Simulation summary

In experiments on Ni (Fm-3m), the shear modulus is 76 GPa (typical value), the Young's modulus is 214 GPa (cold drawn) and the C11 is 261 GPa. r2SCAN predicts that Ni (nickel) (space group Fm-3m) has a density of states within about 0.2 eV of the Fermi energy of 1.266 states/eV per atom, a mean Fermi velocity ⟨vF⟩ of 3.458 10⁵ m/s, a DOS spin polarization near EF of -77.58 %, a polycrystalline shear modulus in the Voigt-Reuss-Hill approximation of 104.9 GPa, a Hill Young's modulus EH of 270.7 GPa and an elastic constant C11 of 304.2 GPa.

In the lab, unstrained SnS2 (P-3m1) shows a density of 4.5 g/cm³ (288 to 298 K). PBEsol predicts that SnS2 (tin disulfide) (space group I4/m) (+1.5% strain applied along the [001] axis) has a lattice parameter along the a axis of 13.01 Å, a c of 3.772 Å, a ρ_calc of 3.803 g cm⁻³, a mean NN distance of 2.543 Å, a min. S–1NN distance of 2.527 Å and a longest S–neighbour distance in the first coordination sphere of 2.597 Å.

PET-OMAD-S+D3(BJ) (machine-learned potential) gives CaMgNH (space group I41md) (-1.5% biaxial strain in the (100) plane) a mean atomic volume of 12.3 Å³ per atom.

PBE gives CuZr (space group Cm) ((010) in-plane biaxial strain of +3%, no out-of-plane cell relaxation) a mean NN distance of 2.686 Å, a min. Cu–1NN distance of 2.592 Å and a longest Cu–neighbour distance in the first coordination sphere of 3.368 Å.

LDA gives NaScF4 (sodium scandium tetrafluoride) (space group P-6) an electron effective mass of 8.07 mₑ.

PBEsol predicts that O6PbSc2Zr (space group P2_1/c) has a ΔEf of -2.88 eV atom⁻¹.

LDA predicts that Co2NiSn (space group Fm-3m) has a net magnetization of 0.48 μ_B/atom.

Experimentally, FeV (Pm-3m) has a volume of 12.32 Å³/atom (diffraction). PBEsol gives B2 FeV a mean atomic volume of 11.4 Å³ per atom.

PET-OMat-S (machine-learned potential) predicts that Mg3SSe2 (space group Cmc2_1) (biaxially strained by +1% in the (010) plane) has a mean atomic volume of 25.8 Å³ per atom.

Experiment gives unstrained InAs (F-43m) a highest zone-centre phonon of 215 cm⁻¹ (polycrystal, far-infrared reflectivity). PBE+D3 predicts that cubic indium arsenide (space group F-43m) (biaxially strained by +1% in the (001) plane) (remark: without LO-TO splitting) has a highest phonon wavenumber at q = 0 (without LO–TO splitting) of 204 cm-1.

WC gives C3GeW4 (space group P-43m) (remark: doubtful: it includes the strain energy of another functional's geometry) a ΔEf of 0.52 eV atom⁻¹.

PBE predicts that TmVO4 (thulium vanadate) (space group I4_1/amd) has a maximum atom-resolved spin moment of 1.854 Bohr magnetons.

As measured, ZnRh2O4 (Fd-3m) has a band gap of 2.2 eV (spinel, approximate value). HSE06@PBE gives ZnRh2O4 (space group Fd-3m) a computed band gap Eg of 2.67 eV.

PBEsol gives D022 VPd3 (space group I4/mmm) (-2.4% biaxial strain in the (001) plane) (remark: doubtful) a strain-induced change in total energy of 14.53 meV/atom.

SevenNet-l3i5 (machine-learned potential) gives cubic perovskite BaMoO3 (space group Pm-3m) a longitudinal sound speed in the polycrystalline material of 5.366 km s⁻¹, a polycrystalline shear wave velocity of 2.167 km s⁻¹ and a Debye temperature from elastic constants of 300.7 K.

PBEsol predicts that K3NaO8S2 (space group P-3m1) (biaxially strained by -1.2% in the (10-10) plane) (remark: without LO-TO splitting) has a highest phonon wavenumber at q = 0 (without LO–TO splitting) of 1165 cm-1.

PBEsol predicts that LaOCl (lanthanum oxychloride) (space group P4/nmm) has an elastic constant C33 of 101.8 GPa, an elastic constant C44 of 32.84 GPa, an isotropic Poisson ratio (VRH) of 0.293, a longitudinal sound speed in the polycrystalline material of 4.844 km s⁻¹, a polycrystalline shear wave velocity of 2.619 km s⁻¹ and a Debye temperature from elastic constants of 326.8 K.

PET-OMAD-S+D3(BJ) (machine-learned potential) predicts that GaInSe2 (space group P3m1) has a ΔEf of -0.45 eV atom⁻¹.

PET-OMat-S (machine-learned potential) predicts that MnFeB8 (space group P2/m) (-3% uniaxial strain along [001]) has a strain-induced change in total energy of 15.88 meV/atom and a uniaxial stress σ (positive in tension) of -24.35 GPa.

PBE predicts that Al2AsP (space group R3m) (biaxially strained by -1.2% in the (0001) plane) has a mean atomic volume of 21.8 Å³ per atom.

PBEsol predicts that C5GeSi4 (space group R3m) has a ΔEf of -0.14 eV atom⁻¹.

MACE-MPA-0 (machine-learned potential) gives Ca2In2O5 (space group Ima2) (biaxially strained by -0.5% in the (001) plane) a strain-induced change in total energy of 0.466 meV/atom and an average of the two in-plane principal stresses (tension taken as positive) of -1.023 GPa.

r2SCAN gives ilmenite-type manganese metastannate (+1.5% shear deformation between [11-20] and [0001]) (remark: not the ground state) a maximum atom-resolved spin moment of 4.529 Bohr magnetons.

MACE-MPA-0 (machine-learned potential) predicts that Cr3FeO6 (space group R3) (biaxially strained by -2% in the (0001) plane) has a mean atomic volume of 10.1 Å³ per atom.

PBEsol predicts that Cr6Ge5P (space group R32) has a mean atomic volume of 13.1 Å³ per atom.

AM05 gives Ba2O9SrTi3 (space group P4mm) (biaxially strained by +1% in the (100) plane) a computed band gap Eg of 1.74 eV.

LDA predicts that Li2BiSbTe4 (space group Pmma) has a computed band gap Eg of 0.00 eV.

PBEsol gives KYHf2O6 (space group P4/mmm) a mean atomic volume of 13.3 Å³ per atom.

AM05 predicts that CsNa5S6 (space group Amm2) has a mean atomic volume of 26.1 Å³ per atom.

RPBE predicts that CO2 (carbon dioxide) (space group P3_121) (at 5 GPa) has a computed band gap Eg of 6.37 eV.

WC predicts that GaInO6Y2 (space group R3) has an electron effective mass of 0.33 mₑ.

TASK gives Al2AsSb (space group P-4m2) a computed band gap Eg of 1.74 eV.